DFT results

r²SCAN+rVV10 predicts that MgO5Sn2 [Cmcm] has a compression modulus of 156 GPa.
the Boltzmann equation for a metal (on r²SCAN's electron-phonon coupling, with PBEsol's spin-orbit correction) gives Al5HfTi2 [I4/mmm] an electron MFP at 300 K (r²SCAN, incl. SOC correction if any) of 8.1 nm, a resistivity due to phonon scattering at 300 K, calculated with the r2SCAN functional and any correction for spin-orbit interaction of 21.10 μΩ cm, a line resistivity at 8 nm linewidth and 300 K (square cross-section, r2SCAN with any spin-orbit coupling correction) of 36.0 μΩ cm, an electron Drude lifetime τD at T = 300 K from r2SCAN, with spin–orbit correction if any of 15.0 fs, a ρ_max/ρ_min over crystal directions of 1.77 and a ρph(300 K) along the most conductive axis of 18.04 μΩ cm.
G0W0 with spin-orbit coupling gives FNZr [P21/c] a calculated energy gap of 3.5 eV.
r²SCAN+rVV10 predicts that Cd5SSe4 [I-4] has a mean atomic volume of 28 A^3/atom.
r²SCAN+U predicts that GeNiO6Te [P-31c] has an enthalpy of formation of -1.4 eV atom⁻¹.
r²SCAN+rVV10 predicts that ClF2IPb2 [P4/nmm] has a G-modulus of 17 GPa and an E-modulus of 45 GPa.
r²SCAN+U gives MoO6V3 [R3] (elements: metals) a minimum site-exchange energy of two unlike atoms of 0.00 eV.
PBEsol, on the structure from r²SCAN, of the electrons alone, at long wavelengths predicts that Ca3O6V [Cmc21] has a PBEsol refractive index of 3.362 and a birefringence Δn calculated with PBEsol of 3.302.
optB86b-vdW predicts that S2Si [P21/c] has a mean atomic volume of 23 A^3/atom. As measured, S2Si (I-42d) has a volume of 21.34 Å³/atom (diffraction).
r²SCAN+rVV10 predicts that Ge3Se2Te [P3m1] has a lattice contribution to the thermal conductivity along a at 300 K (Boltzmann transport, r2SCAN functional) of 2.55 W m-1 K-1, a lattice thermal conductivity along the b axis at 300 K (BTE, r2SCAN) of 2.55 W m-1 K-1, a c-axis κ_lat at 300 K from first-principles Boltzmann transport (r²SCAN) of 1.23 W m-1 K-1, a phonon MFP at 50% of cumulative κL at 300 K from the Boltzmann transport equation with r2SCAN of 7.9 nm, a direction-averaged phonon thermal conductivity of the isotopically pure crystal at 300 K from the Boltzmann transport equation with r2SCAN of 2.14 W m-1 K-1 and a τ_4ph⁻¹/τ_tot⁻¹ for heat-carrying modes (r2SCAN-BTE, T = 300 K) of 10.4 %.
r²SCAN+D4 predicts that a (100) slab of BiI2LaO2 [P4mm] (remark: perhaps lowered by a distortion) has a surface energy γ of 0.6 J/m^2.
linear response in r²SCAN gives SmPd2Al3 [P6/mmm] an EPC constant λ (r2SCAN, SOC-corrected where applicable) of 0.42.
AMSET without the carriers' screening of phonons (r²SCAN's bands fitted to HSE06's, with spin-orbit coupling) predicts that Al2SiTe [I-42d] has a p-type carrier mobility at 600 K computed with AMSET of 57 cm² V⁻¹ s⁻¹, a maximum p-type power factor at 600 K from AMSET of 32.8 μW/(cm K²), a Seebeck coefficient calculated with AMSET at 600 K and a hole concentration of 10¹⁹ cm⁻³ of 394 μV/K, a p-type zT_max at 600 K for an assumed κ_lat of 0.89, an AMSET hole mobility along the second-best axis at 600 K of 61 cm² V⁻¹ s⁻¹ and a 1/τ_POP (holes, pure crystal, 600 K) of 47.5 per ps.
r²SCAN+rVV10 gives a (100) slab of AgAsRb2 [Cmcm] a valence band maximum below the vacuum level of 1.8 eV.
r2SCAN meta-GGA predicts that Ga3LaPd2 [P6/mmm] has an enthalpy of formation of -0.8 eV atom⁻¹.
r2SCAN meta-GGA gives a (100) slab of Al3Ca2Cu7 [P2/m] a surface energy γ of 1.3 J/m^2.
ensemble Monte Carlo (on r²SCAN's valleys corrected by HSE06) predicts that GaS6Y3 [Cmc21] (remark: with couplings borrowed from higher states) has an electron peak velocity v_peak of 0.636 10⁷ cm/s, an E-field to attain 90% of max. electron velocity of 340 kV/cm, an electron mobility parallel to the electric field (Monte Carlo) of 32 cm² V⁻¹ s⁻¹, an average energy per electron in an electric field of 100 kV/cm of 0.047 eV, a transient electron drift velocity averaged over the initial 50 nm at 100 kV/cm of 0.27 10⁷ cm/s and an electron drift velocity under an applied field of 100 kV/cm of 0.27 10⁷ cm/s.
r2SCAN meta-GGA predicts that a (113) slab of N2OTi6 [Pnnm] has a surface energy γ of 2.3 J/m^2.
r2SCAN meta-GGA predicts that S2Sc2Se [Immm] has a lattice contribution to the thermal conductivity along a at 300 K (Boltzmann transport, r2SCAN functional) of 12.89 W m-1 K-1, a lattice thermal conductivity along the b axis at 300 K (BTE, r2SCAN) of 9.84 W m-1 K-1, a c-axis κ_lat at 300 K from first-principles Boltzmann transport (r²SCAN) of 7.62 W m-1 K-1, a phonon MFP at 50% of cumulative κL at 300 K from the Boltzmann transport equation with r2SCAN of 37.7 nm, a direction-averaged phonon thermal conductivity of the isotopically pure crystal at 300 K from the Boltzmann transport equation with r2SCAN of 10.28 W m-1 K-1 and a τ_4ph⁻¹/τ_tot⁻¹ for heat-carrying modes (r2SCAN-BTE, T = 300 K) of 12.7 %.
r2SCAN meta-GGA predicts that B2C2Mg [Pnnm] has a lattice contribution to the thermal conductivity at 300 K, maximized over direction (Boltzmann equation, r2SCAN functional) of 82.26 W m-1 K-1.
r2SCAN meta-GGA predicts that kyawthuite (BiO4Sb) [C2/c] has an average sound velocity vm of 2.98 km s⁻¹, a maximum speed of sound in any direction of 6.19 km s⁻¹, a min. single-crystal sound speed (all directions) of 1.88 km s⁻¹, a longitudinal acoustic impedance of the polycrystalline aggregate of 39.2 MRayl and an amorphous limit of the lattice thermal conductivity at 300 K from the Cahill model of 0.93 W m-1 K-1.
r2SCAN meta-GGA predicts that BrCu2Te [P4mm] has a ξ0 (clean limit, r2SCAN) of 2216 nm, a London magnetic penetration depth of the defect-free crystal from r2SCAN of 68 nm, a r2SCAN product λ⟨ω²⟩ of EPC constant and mean square phonon frequency of 22 meV² and an α²F-weighted log-average phonon energy from r2SCAN of 4.1 meV.
r²SCAN+rVV10 predicts that the (11-20) surface of LaGaGeH [P3m1] has an E_vac − EF of 3.6 eV.
an independent-particle absorption spectrum (r²SCAN, shifted to HSE06's gap) predicts that MgSe2Zn [Pmn21] has a calculated blueshift of the optical absorption onset from the electronic band gap of 0.04 eV.
r2SCAN meta-GGA predicts that rutile MnF2 [P42/mnm] has a G-modulus of 29 GPa and an E-modulus of 79 GPa. As measured, MnF2 (P42/mnm) has a shear modulus of 30.8 GPa (rutile, 298 K, Hill average from single-crystal elastic constants, ultrasonic pulse).
r²SCAN+rVV10 gives W3MoS8 [P-6m2] a mean atomic volume of 18 A^3/atom.
r2SCAN meta-GGA gives a (0001) slab of B4GdTa [P6/mmm] a surface energy γ of 2.3 J/m^2.
r²SCAN, with a whole hole predicts that AlO3Y [Pnma] (element: O, hole: whole) has a position of the first maximum in the first derivative of the full-core-hole O K-edge XAS spectrum of 533.9 eV, an O K-edge first-peak energy with a full core hole of 536.01 eV, a X-ray absorption cross section at the first maximum of the oxygen K edge in the full-core-hole approximation of 1.027 Mb and an energy of the strongest O K-edge peak (full core hole) of 542.1 eV.
r2SCAN meta-GGA gives Cs2In6Ge3Te14 [P-3m1] a net spin moment of 0.0 μB/atom.
strained cells' levels (r²SCAN, without spin-orbit coupling) predicts that Sr3Ga2P4 [C2/c] has a deformation potential constant for holes of 1.9 eV.
Boltzmann equation in r²SCAN gives B-phase O2V (remark: without scattering by electrons or spins) a max/min LTC anisotropy at 300 K (DFT-r2SCAN + BTE) of 1.35, a smallest principal value of the lattice thermal conductivity tensor at 300 K from the Boltzmann transport equation with r²SCAN of 7.33 W m-1 K-1 and a κl,avg at T = 300 K (r²SCAN) of 8.3 W m-1 K-1. In the lab, O2V (P21/c) shows a thermal conductivity of 3.5 W/(m K) (polycrystal, 99% dense, 295 K, laser flash).
r2SCAN meta-GGA gives CdMgSeTe [R3m] a G-modulus of 15 GPa and an E-modulus of 41 GPa.